Computed values

crystal & space group & case & experiment & method & remark & result \\
\hline
tetragonal WSi$_{2}$ & I4/mmm & neutral Si on the W site, periodic cell with 27 atoms & - & DFT (LDA) & - & density of states within about 0.4 eV of the Fermi level 0.229 states/eV per atom \\
ordered In$_{0.75}$Ga$_{0.25}$Se$_{0.75}$S$_{0.25}$ & P3m1 & neutral In on the Se site (site 3 of 3), 32-atom supercell, referenced to the pure elements & - & r²SCAN+D3(BJ)-ATM & doubtful: it includes the strain energy of another functional's geometry & formation energy 3.09 eV \\
NbCrGe & P$\bar{6}$2m & (10$\bar{1}$0) facet, 11.6 Å thick film & - & DFT-PBEsol & doubtful & mean distance to the nearest neighbour 2.494 Å; distance between the film's outermost nuclei 10.03 Å; shortest distance between two atoms 2.365 Å \\
ordered W$_{0.25}$Mo$_{0.75}$Te$_{2}$ & Imm2 & neutral W on the Mo site (site 1 of 2), 24-atom supercell, referenced to the pure elements & - & optB88-vdW & doubtful: it includes the strain energy of another functional's geometry & formation energy 0.66 eV \\
ZrO2 & Pca21 & - & volume 11.28 Å³/atom (diffraction) & rigid-ion Morse (force field) & - & volume 11.4 Å³ per atom \\
NaAgO$_{2}$ & C2/m & - & - & MACE-MPA-0 (machine-learned potential) & - & volume 13.7 Å³ per atom \\
ordered Na$_{0.5}$Li$_{0.5}$NbO$_{3}$ & R3 & N incorporated on the O sublattice (3-fold site), 1 of 24 replaced & - & r²SCANh & doubtful & computed widest gap near the Fermi level 1.913 eV \\
SiO2 & - & (001) film, about 9 Å thick, with Se for the outermost O & - & PBEsol+D3(BJ) & - & electron affinity 4.19 eV \\
In$_{4}$Al$_{2}$PSb$_{5}$ & P3m1 & neutral P on the In site (site 3 of 4), 36-atom supercell, referenced to the pure elements & - & DFT-PBEsol & - & formation energy 1.40 eV \\
Si$_{2}$CGe & P3m1 & (11$\bar{2}$0) facet, 5.1 Å thick film & - & DFT-PBEsol & - & work function 5.00 eV \\
InGa2Al2As5 & Cm & neutral Al vacancy (site 1 of 2), 30-atom cell & - & DFT-HSE06 & - & computed widest gap near the Fermi level 0.502 eV; computed gap between filled and empty levels 0.000 eV; net spin moment of the cell 0.999 μB; largest spin moment on one atom 0.148 μB \\
SnTe$_{2}$ & I4$_{1}$/amd & neutral Sn on the Te site, 24-atom simulation cell, Te-rich chemical potentials & - & DFT (LDA) & - & formation energy 0.25 eV \\
2H-CuGaO2 & P63/mmc & (11-20) surface, 4.5 Å film & - & PBE+D3(BJ) & doubtful: it includes the strain energy of another functional's geometry & surface energy 1.31 J/m² \\
TiAlN$_{2}$ & P3m1 & (11$\bar{2}$0) facet, 4.7 Å thick film & - & DFT (LDA) & - & density of states within about 0.2 eV of the Fermi level 0.452 states/eV per atom \\
HfSnZr2O6S2 & Fmm2 & Cu substituting for Zr, 1 in 4 & - & DFT-HSE06 & - & computed gap between filled and empty levels 2.604 eV; net spin moment of the cell 1 μB; largest spin moment on one atom 0.700 μB \\
InAl2As3 & I-4m2 & (100) surface, 6.2 Å film & - & PET-OMat-S (machine-learned potential) & - & surface energy 0.64 J/m² \\
O1-NiO$_{2}$ & P$\bar{3}$m1 & - & - & rev-vdW-DF2 & - & formation energy -0.86 eV per atom \\
Ga$_{2}$AlSb$_{3}$ & P3m1 & (11$\bar{2}$0) facet, 4.4 Å thick film & - & DFT-PBE & - & ionization potential 4.92 eV \\
CoPd2Ni & Pmm2 & (110) surface, 8.5 Å film & - & RPBE & - & net magnetic moment 0.83 μB per atom \\
ordered PdSe$_{0.25}$S$_{1.75}$ & R3 & - & - & DFT-PBE & - & density 5.589 g/cm³; mean distance to the nearest neighbour 2.233 Å; lattice constant a 8.483 Å; lattice constant c 10.43 Å; mean distance from Se to its 4 nearest neighbours 2.486 Å; mean distance from S to its 4 nearest neighbours 2.427 Å \\
CdI2-type PtSe$_{2}$ & - & - & volume 20.18 Å³/atom (diffraction) & PBE+D3(BJ) & - & volume 19.8 Å³ per atom \\
ordered Zr$_{0.5}$Ti$_{0.5}$O$_{2}$ & Pc & - & Zr0.5Ti0.5O2 (alloy, Pbcn): band gap 3.65 eV (diffuse reflectance at room temperature) & DFT-PBEsol & - & computed widest gap near the Fermi level 2.922 eV; computed gap between filled and empty levels 2.922 eV \\
GaSbP2 & Ima2 & (100) surface, 9.6 Å film & - & PBE+D3 & - & work function 4.87 eV \\
Al$_{2}$GaP$_{2}$As & Imm2 & (010) facet, 5.9 Å thick film & - & PBEsol+D3(BJ) & - & electron affinity 5.06 eV \\